First-principles data

BCo₆Ti₂ (Fm-3m, No. 225), (111) face, 12.5 Å thick layer / GGA-PBEsol / DOS within ~0.2 eV of EF 0.949 states/eV per atom / spin polarization near EF -29.42 % / maximum local spin moment 0.710 μB
AuInY (P-62m, No. 189), (10-10) face, 6.6 Å thick layer / DFT-LDA (remark: doubtful) / DOS within ~0.2 eV of EF 1.114 states/eV per atom
Ag4Cu (Cmcm), (001) surface, 6.0 Å film / r2SCAN meta-GGA (remark: doubtful: the k-mesh, or the interpolation on it, may be too coarse) / DOS within ~0.2 eV of EF 0.341 states/eV per atom
CrNi₅ (P4/mmm, No. 123) / r2SCAN meta-GGA / DOS within ~0.2 eV of EF 1.133 states/eV per atom / spin polarization near EF -37.62 % / maximum local spin moment 0.815 μB
GaPt₃Sc₄ (R-3m, No. 166), (11-20) face, 11.6 Å thick layer / r2SCAN meta-GGA / DOS within ~0.2 eV of EF 0.559 states/eV per atom
MnSc₂Si₂Ti (P-4m2, No. 115), (001) face, 7.0 Å thick layer / GGA-PBEsol / DOS within ~0.2 eV of EF 0.826 states/eV per atom / spin polarization near EF 7.32 % / maximum local spin moment 1.626 μB
Ir₃Nb (P6₃/mmc, No. 194), (10-10) face, 9.6 Å thick layer / rVV10+SOC / DOS within ~0.2 eV of EF 0.940 states/eV per atom
AlMo (P4/nmm, No. 129), (100) face, 9.6 Å thick layer / r2SCAN meta-GGA / DOS within ~0.2 eV of EF 0.734 states/eV per atom
inverse Heusler CoFe₂Si, (110) face, 3.9 Å thick layer / BEEF-vdW / DOS within ~0.2 eV of EF 0.975 states/eV per atom / spin polarization near EF -34.62 % / maximum local spin moment 2.668 μB
AgCo₂Cu (R3m, No. 160) / HSE06 hybrid DFT / DOS within ~0.2 eV of EF 0.283 states/eV per atom / spin polarization near EF -24.64 % / maximum local spin moment 2.170 μB
Co₅NbSc₄ (P4/mmm, No. 123), (110) face, 8.7 Å thick layer / HSE06 hybrid DFT / DOS within ~0.2 eV of EF 0.435 states/eV per atom / spin polarization near EF -13.29 % / maximum local spin moment 1.717 μB
AsCoV, (110) film, thickness ≈ 8 Å, indices referred to the ordered cell, Fe substituted for the outermost Co / GGA-PBEsol / DOS within ~0.2 eV of EF 0.413 states/eV per atom / spin polarization near EF 27.89 % / maximum local spin moment 0.654 μB
CuLaNiSi₂, (100) film, thickness ≈ 8 Å, indices referred to the ordered cell, Zn substituted for the outermost Cu / SOGGA / DOS within ~0.2 eV of EF 0.524 states/eV per atom
Pd₈PtZn₂ (C2/m, No. 12), (100) face, 13.4 Å thick layer / GGA-PBEsol / DOS within ~0.2 eV of EF 1.170 states/eV per atom
HfLaRh₂ (P4/mmm, No. 123), (110) face, 9.2 Å thick layer / HSEsol / DOS within ~0.2 eV of EF 0.568 states/eV per atom
CrV (Cmmm, No. 65), (010) face, 10.4 Å thick layer / DFT-LDA / DOS within ~0.2 eV of EF 0.987 states/eV per atom
CaCu₂Mg₅ (Immm, No. 71), (010) face, 12.3 Å thick layer / HSE06 hybrid DFT (remark: doubtful) / DOS within ~0.2 eV of EF 0.527 states/eV per atom
ordered CdSe₀.₅Te₀.₅ (P4/nmm, No. 129) / GGA-PBEsol / DOS within ~0.2 eV of EF 0.337 states/eV per atom
Cu₅GePd₆ (Cmmm, No. 65), (010) face, 12.6 Å thick layer / BEEF-vdW / DOS within ~0.2 eV of EF 0.302 states/eV per atom
Ti2C (P-3m1) / r²SCAN+rVV10 / DOS within ~0.2 eV of EF 0.702 states/eV per atom / mean Fermi speed 2.716 10⁵ m/s
Mg4ZnGa (P4/mmm) / rMS-RPBEl / DOS within ~0.2 eV of EF 0.376 states/eV per atom
GePrRu (P4/nmm, No. 129) / PBEsol+SOC / DOS within ~0.2 eV of EF 2.509 states/eV per atom / maximum local spin moment 1.914 μB / maximum absolute local orbital moment 1.354 μB [experimental value: ordered moment 2.39 μB (for Pr, neutron diffraction)]
AlCoTi (I4mm, No. 107) / BEEF-vdW / DOS within ~0.2 eV of EF 0.972 states/eV per atom / mean Fermi speed 2.231 10⁵ m/s
GaHf₂Zn₂ (Cmmm, No. 65), (110) face, 8.0 Å thick layer / GGA-PBEsol / DOS within ~0.2 eV of EF 0.822 states/eV per atom